Calculated properties

monoclinic ZnMoO4 [#15] | rVV10 (remark: without LO-TO splitting) | highest Γ-point phonon frequency 848 cm-1 [measured: ZnMoO4 (P2/c): highest zone-centre phonon = 878 cm⁻¹ (powder, FT-Raman)]
tetragonal TaRuCo2 [#123], +2.4% uniaxial strain along [100] | DFT-r2SCAN (remark: without LO-TO splitting) | highest Γ-point phonon frequency 241 cm-1
orthorhombic Ga7P3As3Sb [#44] | PET-OMAD-S (machine-learned potential) (remark: without LO-TO splitting) | highest Γ-point phonon frequency 351 cm-1
hexagonal PdS [#194], +2% biaxial strain in the (0001) plane | DFT (LDA) (remark: without LO-TO splitting) | highest Γ-point phonon frequency 233 cm-1 [measured: unstrained PdS (tetragonal PdS, P42/m): highest zone-centre phonon = 400.1 cm⁻¹ (ceramic, 10 K, Raman scattering)]
trigonal Li2HfBr6 [#162] | r2SCAN+D3(BJ) (remark: without LO-TO splitting) | highest Γ-point phonon frequency 281 cm-1
hcp Cu [P63/mmc], +3% biaxial strain in the (0001) plane | ADP (force field) (remark: without LO-TO splitting) | highest Γ-point phonon frequency 266 cm-1
SrAl2SnO6 [P-3m1] | rev-vdW-DF2 (remark: without LO-TO splitting) | highest Γ-point phonon frequency 937 cm-1
In4Ga2N3As3 [P3m1] | PET-OMat-S (machine-learned potential) (remark: without LO-TO splitting) | highest Γ-point phonon frequency 496 cm-1
monoclinic La2SiO5 [#15], +3% biaxial strain in the (001) plane, other dimensions held | DFT-PBEsol (remark: without LO-TO splitting) | highest Γ-point phonon frequency 874 cm-1
Sn6SiC [P3m1] | GFN1-xTB (tight binding) (remark: without LO-TO splitting) | highest Γ-point phonon frequency 534 cm-1
rhombohedral Mg2Cd3Se3Te2 [#160] | PET-MAD-S 1.6+D3(BJ) (machine-learned potential) (remark: without LO-TO splitting) | highest Γ-point phonon frequency 328 cm-1
cubic NaAgMnH6 [#216] | MACE-MPA-0 (machine-learned potential) (remark: without LO-TO splitting) | highest Γ-point phonon frequency 1763 cm-1